Calculations on corundum-type Ga<sub>2</sub>O<sub>3</sub> (uniaxial [0001] strain of +1.2%) with GFN1-xTB (tight binding) yield a volume per atom of 10.5 A^3/atom. When unstrained Ga2O3 (C2/m) is measured, the volume is 10.44 Å³/atom (273 K, diffraction).
With B3LYP, we obtain for ordered Ba<sub>0.5</sub>Ca<sub>0.5</sub>ZrO<sub>3</sub> in No. 123 (using the BaSrZr<sub>2</sub>O<sub>6</sub> cell parameters) a calculated direct band gap of 5.453 eV.
Calculations on Li2TaNbO6 in R-3 with SevenNet-l3i5 (machine-learned potential) yield a lowest optical phonon frequency at Γ (imaginary shown as negative) of -99.80 cm-1.
Calculations on InGaAl2O6 in Cm (-2% biaxial strain in the (010) plane) with PBEsol yield a strain energy of 8.822 meV atom⁻¹ and a ⟨σ<sub>∥</sub>⟩ (tension positive) of -6.535 GPa.
Calculations on MgTe in No. 186 with LDA yield an effective mass of electrons of 0.16 m₀.
With PBEsol+D3(BJ), we obtain for ordered Ga<sub>1.5</sub>Al<sub>0.5</sub>NP in No. 35 ((001)-plane biaxial strain: +1.2%) a strain energy of 2.270 meV atom⁻¹ and a ⟨σ<sub>∥</sub>⟩ (tension positive) of 1.993 GPa.
With GFN1-xTB (tight binding), we obtain for ordered Ge<sub>0.5</sub>Si<sub>1.5</sub>C<sub>3</sub> in No. 8 ((001)-plane biaxial strain: +2%) (remark: doubtful: it relaxed to a cell whose proportions differ from the given one's by over 8%) a volume per atom of 10.8 A^3/atom.
With MACE-MPA-0 (machine-learned potential), we obtain for AgCuAl<sub>3</sub> in No. 160 a bulk modulus of 87 GPa.